DFT results

potassium hydrogen difluoride (space group I4/mcm) (+1.2% biaxial strain in the (110) plane) was studied in DFT-LDA (remark: without LO-TO splitting), where its highest optical phonon frequency at Γ equals 1754 cm-1. Experiment gives unstrained KHF2 (I4/mcm) a highest zone-centre phonon of 1450 cm⁻¹ (infrared absorption between 90 and 293 K). Mn2SSe (space group R-3m) was studied in GGA-PBE, where its largest atomic spin magnetic moment equals 3.992 μB. Pb2HfTiO6 (space group Pmm2) (+1% uniaxial strain along [010]) was studied in GGA-PBEsol (remark: doubtful), where its conduction-band effective mass equals 1.04 m_e. antifluorite rubidium selenide (space group Fm-3m) was studied in r2SCAN+D3(BJ)-ATM, where its static dielectric constant equals 6.